First-principles data

tetragonal ZnGa2GeN4 (I-4); HSE06; calculated direct band gap: 2.87 eV; calculated energy gap including spin-orbit interaction: 2.87 eV; crystal density: 6.11 g cm⁻³; ΔE vs. competing phases: 22 meV atom⁻¹ [measured: ZnGa2GeN4 (alloy, P63mc): band gap = 3.02 eV]
triclinic Cs11BaYZr5As12 (P1); HSE06; calculated direct band gap: 1.21 eV; calculated energy gap including spin-orbit interaction: 1.20 eV
zinc-blende BeTe; HSE06; calculated direct band gap: 4.47 eV; calculated energy gap including spin-orbit interaction: 2.35 eV; crystal density: 5.07 g cm⁻³; ΔE vs. competing phases: -500 meV atom⁻¹ [measured: smallest direct gap = 4.1 eV (zinc blende, 300 K, optical reflection), band gap = 2.7 eV (zincblende), density = 5.09 g/cm³ (zincblende, calculated (X-ray) density)]
orthorhombic RhIrSe3 (Pca21); HSE06; calculated direct band gap: 0.40 eV
cubic PdSiS (P213); HSE06; calculated direct band gap: 1.46 eV
tetragonal YZnPO (P4/nmm); HSE06; calculated direct band gap: 2.04 eV; calculated energy gap including spin-orbit interaction: 2.01 eV; crystal density: 5.09 g cm⁻³; ΔE vs. competing phases: 34 meV atom⁻¹
TlSe-type TlInS2; HSE06; calculated direct band gap: 1.49 eV; calculated energy gap including spin-orbit interaction: 1.27 eV [measured: TlInS2 (monoclinic layered, C2/c): smallest direct gap = 2.28 eV (300 K, optical measurements), band gap = 2.23 eV (300 K, optical measurements)]
LaAlF6 (R-3m); HSE06; calculated direct band gap: 8.75 eV
orthorhombic Tl4RaSe7 (Pmn21); HSE06; calculated direct band gap: 0.97 eV; calculated energy gap including spin-orbit interaction: 0.90 eV
hexagonal Cs2LuGaO4 (P63mc); r2SCANh; calculated direct band gap: 3.89 eV; crystal density: 5.26 g cm⁻³
orthorhombic BiTaO4; r2SCANh; calculated direct band gap: 4.40 eV; calculated energy gap including spin-orbit interaction: 4.10 eV; crystal density: 9.12 g cm⁻³; ΔE vs. competing phases: -37 meV atom⁻¹ [measured: BiTaO4 (phase not stated): band gap = 2.6 eV, density = 9.149 g/cm³ (from XRD lattice parameters); BiTaO4 (P-1): band gap = 3.06 eV (powder, UV-vis diffuse reflectance)]
triclinic CuAl3SiAs4Te (P1); HSE06; calculated direct band gap: 2.09 eV